DFT results

| Compound | Symmetry | Theory | Smallest direct gap from eigenvalue self-consistent GW0 [eV] | measured |
|---|---|---|---|---|
| chalcopyrite ZnSiP2 | I-42d | evGW0 from r2SCAN | 2.27 | smallest direct gap 2.96 eV (chalcopyrite, 298 K, at Gamma) |
| GeWSiN₄ | R3m, #160 | evGW0 from r2SCAN | 3.11 | - |
| GaAlO₃ (gallium aluminum oxide) | R3c, #161 | evGW0 from r2SCAN | 7.28 | GaAlO3 (alloy, R-3c): band gap 6.45 eV (film, XPS energy-loss onset) |
| Na3LiWO5 | P-1 | evGW0 from r2SCAN | 6.38 | - |
| LiC₃₂O₄N₂H₃₃ | P1, #1 | evGW0 from r2SCAN | 4.82 | - |
| 1T-tin(IV) sulfide | - | evGW0 from r2SCAN | 3.09 | smallest direct gap 2.88 eV (CdI2 type (C6), direct transition, optical absorption) |
| KIn3As2Se2 | I-4m2 | evGW0 from r2SCAN | 1.36 | - |
| Al₂Si₂B₂O₁₀N₂PH | P1, #1 | evGW0 from r2SCAN | 7.27 | - |
| Cd3SiO4F2 | Pnma | evGW0 from r2SCAN | 4.87 | - |
| AgAlSiTe4 | I-4 | evGW0 from r2SCAN | 2.75 | - |
| Zn₂La₂O₂Te₂Se | I4̄m2, #119 | evGW0 from r2SCAN | 3.44 | - |